DFT results

* Sr₂Ag₄Zn₃Ga (P4̄m2): r2SCAN meta-GGA interband contribution to ε2 at 0.5 eV 110, interband contribution to ε2 at 0.75 eV 63, interband contribution to ε2 at 1 eV 42, interband contribution to ε2 at 1.25 eV 32, interband contribution to ε2 at 1.5 eV 24, interband contribution to ε2 at 2 eV 11
* Y₃InC₃ (Pmma): r2SCAN meta-GGA colour parameter L* 67, CIELAB a* 3, CIELAB b* (+ yellow, − blue) -2, CIELAB chroma 4
* Ba₃Mg₇Au₄ (C2/m): r2SCAN meta-GGA plasma frequency 3.63 eV, Fermi velocity vF (rms) 4.54 ×10⁵ m/s, electrical resistivity times electron MFP 18.9 ×10⁻¹⁶ Ω m², smallest principal plasma frequency 2.69 eV, largest principal plasma frequency 4.45 eV, figure of merit ρλ along the optimal transport axis 13.4 ×10⁻¹⁶ Ω m²
* hexagonal GdPdAl: r2SCAN meta-GGA NN Pd–Al separation 2.65 Å, NN Gd–Pd separation 2.96 Å
* YHg₃ (P6₃/mmc): r2SCAN meta-GGA bulk modulus K 70 GPa
* MgVO(PO₄) (P1̄): r2SCAN+U average Bader volume of Mg 5.0 Å^3, average Bader volume of V 8.2 Å^3, average Bader volume of P 2.8 Å^3, average Bader volume of O 14.6 Å^3
* ScNi2Zn2 (C2/m): r2SCAN meta-GGA number of electrons in occupied 3d states per Sc atom 2.2, Sc 3d-band center vs. EF (occupied states) -2.40 eV, number of electrons in occupied 3d states per Ni atom 9.0, Ni 3d-band center vs. EF (occupied states) -1.86 eV, number of electrons in occupied 3d states per Zn atom 9.9, Zn 3d-band center vs. EF (occupied states) -7.44 eV
* Sc₁₂Ni₆Au (Im3̄): r2SCAN meta-GGA 11 component of the elastic stiffness tensor in Voigt notation 120 GPa, 12 component of the elastic stiffness tensor in Voigt notation 64.3 GPa, 44 component of the elastic stiffness tensor in Voigt notation 28.2 GPa
* thorium nitride fluoride (ThNF) (R3̄m): r2SCAN meta-GGA electron band mass 1.30 mₑ
* SnSb₄Te₇ (P3̄m1): r2SCAN+rVV10 B/G ratio 1.53, longitudinal elastic wave velocity (vl) 3.13 km/s, sound velocity vT (shear mode) 1.85 km/s, mean sound speed 2.05 km/s, θD 191 K, lower limit of lattice thermal conductivity 0.37 W m-1 K-1
* Ca₂NiPt₃Sb₄ (P4̄m2): r2SCAN meta-GGA worst-axis ρ0λ 25.8 ×10⁻¹⁶ Ω m²
* Ba₂LuCrO₆ (Fm3̄m): r2SCAN+U number of electrons in occupied 5p states per Ba atom 5.9, barium 5p band centre (filled states only, valence band top at zero) -10.80 eV, number of electrons in occupied 5d states per Lu atom 1.4, lutetium 5d band centre (filled states only, valence band top at zero) -2.97 eV, number of electrons in occupied 4f states per Lu atom 14, lutetium 4f band centre (filled states only, valence band top at zero) -2.21 eV
* Lu(CH₃ON)₂(HCO₂)₃ (C2): r2SCAN meta-GGA electron DOS effective mass 14 mₑ, effective DOS Nc (T = 300 K) 1.3e+21 cm⁻³, energy separation between the two lowest conduction bands 0.11 eV, hole mass 4.0 mₑ, m*_DOS,h 4.3 mₑ, effective valence band density of states (300 K) 2.3e+20 cm⁻³
* strontium tellurite (SrTeO₃) (C2): r2SCAN meta-GGA number of electrons in occupied 5s states per Te atom 1.3, tellurium 5s band centre (filled states only, valence band top at zero) -7.85 eV, number of electrons in occupied 5p states per Te atom 2.0, tellurium 5p band centre (filled states only, valence band top at zero) -3.74 eV, number of electrons in occupied 2p states per O atom 5.1, oxygen 2p band centre (filled states only, valence band top at zero) -1.95 eV
* Ba2BS6 (P21/c): r2SCAN+rVV10 shifted to the HSE06 gap direct optical absorption onset E_onset at 1 μm⁻¹ 3.27 eV, computed energy difference ΔE (absorption onset minus band gap) 0.03 eV, direct optical absorption onset E_onset at 10 μm⁻¹ 3.89 eV, absorption coefficient at 589 nm from direct transitions 0.00 per μm, theoretical maximum power conversion efficiency of a 0.5 μm thick solar cell from direct absorption 2.1 %
* diopside (calcium magnesium metasilicate): r2SCAN meta-GGA mean atomic volume 11.0 A^3/atom [experiment: volume 10.98 Å³/atom (diffraction)]
* TiSbS₄ (P2/m): r2SCAN+rVV10 T_vis of a 10 nm film 57 %, width of the hyperbolic region 0.52 eV, avg. Im ε_inter for λ from 800 to 2500 nm 4.9
* ThAl₃ (P6₃/mmc): r2SCAN meta-GGA G 46.3 GPa, Young modulus 118 GPa, Poisson ratio 0.28, density ρ 6.12 g/cm^3, incompressibility K 89.1 GPa, universal anisotropy index A^U 1.2 [experiment: density 6.141 g/cm³ (X-ray density)]
* CrN6H18I7 (C2/m): r2SCAN+U+rVV10 net spin moment 0.09 μB/atom
* TiTa₅W₂ (I4/mmm): r2SCAN meta-GGA electronic DOS at the Fermi energy 1.18 per eV per atom
* Cu(BF₄)F (C2/c): r2SCAN meta-GGA net spin moment 0.00 μB/atom
* TlRuO₄Cl (C2/m): r2SCAN+rVV10 Vzz(Tl) -26.7 ×10²¹ V/m², η of the EFG at Tl 0.55, Vzz(Ru) -14.7 ×10²¹ V/m², η of the EFG at Ru 0.61, magnitude of the Ru quadrupole coupling constant 163 MHz, position of the highest-frequency peak in the ruthenium NQR spectrum 46.1 MHz
* Ca₆Si₂ON (Fm3̄m): r2SCAN meta-GGA NN Ca–N separation 2.35 Å, NN Ca–O separation 2.38 Å, NN Ca–Si separation 3.35 Å
* Li₅Si₂As₄ (C2/m): r2SCAN meta-GGA unscreened free-carrier plasma energy ħω_p 2.91 eV, lowest principal unscreened plasma frequency 0.15 eV, lowest plasmon energy 1.65 eV, interband absorption edge 0.77 eV, width Δ(ħω) of the transparency band above the plasmon 0.10 eV, total solar absorptance of an opaque surface 65 %